Calculated properties

rSCAN gives Mn3Ir (space group Pm-3m) a calculated Eg of 0.00 eV. When it is measured, the band gap is 0 eV (L12 (AuCu3 type), metallic, no gap).

DFT-LDA predicts that TiPt2Si6 (space group P-3m1) (at the lattice parameters of TiNi2Si6) has a calculated Eg of 0.00 eV.

GGA-PBEsol predicts that ZrNbSi2As2 (space group P4mm) has a calculated Eg of 0.00 eV.

TM gives Co3Cu2In (space group C2/m) a calculated Eg of 0.00 eV.

HSE gives Mg7MnO8 (space group P4/mmm) (uniaxial strain ε = -0.5% along [110]) a calculated Eg of 2.31 eV.

HISS predicts that Fe2Pd3Ni3 (space group Pmmm) (-1% isotropic strain within the (001) plane) has a calculated Eg of 0.00 eV.

evGW@r²SCAN gives CS2 (space group Pbcn) (at 6 GPa) a calculated Eg of 3.77 eV.

r²SCAN predicts that Se (space group C2/c) has a calculated Eg of 1.10 eV. In the lab, Se (P3121) shows a band gap of 1.8 eV (298 K).

HSE predicts that Ba2SnTe3 (space group C2/c) (at 4.5 GPa) has a calculated Eg of 1.81 eV.

HSEsol+SOC gives C4H4GaI3N2 (space group P-1) a calculated Eg of 3.15 eV.

r²SCAN gives ordered Mg0.25Cd0.5Zn0.25Te (space group R3m) (-0.75% isotropic strain within the (0001) plane) a calculated Eg of 1.35 eV.

r²SCAN+D3(BJ) predicts that Sc2S3 (space group Fddd) (-1.2% isotropic strain within the (001) plane) has a calculated Eg of 1.18 eV. In experiments on Sc2S3 (Fddd), the optical gap is 2.53 eV (at an unstated temperature, by diffuse reflectance, on a powder).